SmAuIn (P-62m): calculated and measured properties

Volume. Calculations give 23.63 Å³/atom with r2SCAN meta-GGA. In the lab it is 23.16 Å³/atom (diffraction).